First-principles data

With SCAN+rVV10, we obtain for platinum replacing titanium in tetragonal perovskite TiPbO<sub>3</sub> (1 in 6) a calculated maximum gap around the Fermi energy of 2.361 eV and a calculated E<sub>gap</sub> (HOMO-LUMO) of 2.361 eV.

Calculations on lead replacing bismuth (site 2 of 2) in GeBi<sub>4</sub>Se<sub>7</sub> (P-3m1) (1 in 12) with DFT-HSE06 yield a calculated maximum gap around the Fermi energy of 0.472 eV and a calculated E<sub>gap</sub> (HOMO-LUMO) of 0.000 eV.

Calculations on antimony replacing lead (8-fold site) in ordered Cs<sub>1.5</sub>Rb<sub>0.5</sub>CdPb (Pm) (1 in 8) with DFT-HSE06 yield a calculated maximum gap around the Fermi energy of 0.430 eV and a calculated E<sub>gap</sub> (HOMO-LUMO) of 0.000 eV.

Calculations on Sr2AlNbO6 (Fm-3m) with vdW-DF yield a calculated maximum gap around the Fermi energy of 3.023 eV and a calculated E<sub>gap</sub> (HOMO-LUMO) of 3.023 eV.

With DFT-HSE06, we obtain for a neutral Te-on-Cd antisite (next to 1 S and 3 Te) in Cd2Zn2STe3 (Pm) (32-atom cell) a calculated maximum gap around the Fermi energy of 0.713 eV and a calculated E<sub>gap</sub> (HOMO-LUMO) of 0.086 eV.

Experimentally, undoped YInO3 (P63cm) has a band gap of 3.8 eV (powder, diffuse reflectance edge). Calculations on Tl substituting for In in YInO3 (P63cm) (1 in 6) with DD-RSH-CAM yield a calculated maximum gap around the Fermi energy of 4.402 eV and a calculated E<sub>gap</sub> (HOMO-LUMO) of 4.402 eV.

Calculations on germanium replacing carbon in AgNCO (P2<sub>1</sub>/m) (12.5% Ge) with PBE0 (remark: doubtful: the cells may differ in a second way, such as a distortion that only some of them made, so their differences needn't come from the stated change) yield a calculated maximum gap around the Fermi energy of 3.954 eV and a calculated E<sub>gap</sub> (HOMO-LUMO) of 3.954 eV.

Calculations on cobalt replacing osmium in OsLi<sub>4</sub>H<sub>6</sub> (R-3c) (1 in 4) with DFT-HSE06 yield a calculated maximum gap around the Fermi energy of 2.441 eV, a calculated E<sub>gap</sub> (HOMO-LUMO) of 0.000 eV, a total magnetization of the cell of 1 μ_B and a largest on-site spin moment of 0.771 μ_B.

Calculations on ordered In<sub>0.2</sub>Al<sub>0.8</sub>As<sub>0.2</sub>Sb<sub>0.8</sub> (R3m) with LC-ωPBE yield a calculated maximum gap around the Fermi energy of 4.976 eV and a calculated E<sub>gap</sub> (HOMO-LUMO) of 4.976 eV.

With DFT-PBEsol, we obtain for P substituting for Te (site 3 of 7) in Cd7ZnSeTe7 (Cm) (1 in 21) a calculated maximum gap around the Fermi energy of 0.227 eV and a calculated E<sub>gap</sub> (HOMO-LUMO) of 0.000 eV.

Calculations on Rb2GeClBr3 (Immm) with DD-r²SCANH yield a calculated maximum gap around the Fermi energy of 1.900 eV and a calculated E<sub>gap</sub> (HOMO-LUMO) of 1.900 eV.

Calculations on Co<sub>3</sub>C<sub>2</sub>Se<sub>2</sub>O<sub>10</sub> (C2/m) with TM yield a calculated maximum gap around the Fermi energy of 0.933 eV and a calculated E<sub>gap</sub> (HOMO-LUMO) of 0.933 eV.

Calculations on a neutral vacant selenium site in ordered GeSe<sub>0.25</sub>Te<sub>0.75</sub> (Cm) (32-atom cell) with DFT-HSE06 yield a calculated maximum gap around the Fermi energy of 0.305 eV and a calculated E<sub>gap</sub> (HOMO-LUMO) of 0.305 eV.

Calculations on a neutral vacant selenium site (next to 2 Cd and 2 Zn) in Zn<sub>2</sub>HgCd<sub>3</sub>Se<sub>6</sub> (Cm) (36-atom cell) with revPBE0 (remark: doubtful: the step to a band edge, which was taken from another method's bands, may not hold here) yield a calculated maximum gap around the Fermi energy of 2.555 eV and a calculated E<sub>gap</sub> (HOMO-LUMO) of 2.555 eV.

Calculations on CaCO3 (P-1) with DD-r²SCANH yield a calculated maximum gap around the Fermi energy of 9.285 eV and a calculated E<sub>gap</sub> (HOMO-LUMO) of 9.285 eV.

Calculations on a two-dimensional structure of Bi<sub>2</sub>NiF<sub>8</sub> with DFT-HSE06 yield a calculated maximum gap around the Fermi energy of 5.238 eV, a calculated E<sub>gap</sub> (HOMO-LUMO) of 5.238 eV and a largest on-site spin moment of 1.797 μ_B.